[revPBE] AsCNb2 MAX phase: formation energy = -0.62 eV per atom
[r2SCAN+D3] beta-P4Ru: formation energy = -0.56 eV per atom
[HSE06, corrected for spin-orbit coupling] Ba2EuO6Sb (Fm-3m): formation energy = -2.56 eV per atom
[MS2] Cr5Ge3 (I4/mcm): formation energy = -0.01 eV per atom
[r2SCANh] EuRu4Sb12 (Im-3): formation energy = -0.42 eV per atom
[LDA] Bi3CsSe5 (Pnma): formation energy = -0.57 eV per atom
[PBE0] AuCu3-type Al3U: formation energy = -0.52 eV per atom; vs experiment: formation enthalpy -114.2 kJ/mol (cubic, 298 K)
[HSEsol] α-FeP4: formation energy = -0.36 eV per atom
[PBE+U] La4Cu6MnS10 (P-1): formation energy = -1.24 eV per atom
[r²SCAN] CCs2O3 (P21/c): formation energy = -1.88 eV per atom; vs experiment: formation enthalpy -1119 kJ/mol (298 K)
[r2SCAN+rVV10] wurtzite ZnO (P63mc): formation energy = -1.67 eV per atom; vs experiment: formation enthalpy -348.3 kJ/mol, or -1.805 eV/atom (zincite, 298 K)
[r²SCAN] YTe3 (Cmcm): formation energy = -1.06 eV per atom
[LAK] wadeite-type K2O9Si4: formation energy = -2.84 eV per atom; vs experiment: K2O9Si4 (P-1): formation enthalpy -4310 kJ/mol (298 K, thermochemical tables)
[BLYP] Na2O12Se4Zn3 (C2/c): formation energy = -1.21 eV per atom
[r2SCAN+rVV10] trirutile NiO6Ta2: formation energy = -2.74 eV per atom
[B3LYP] cubic spinel CdCr2O4: formation energy = -2.17 eV per atom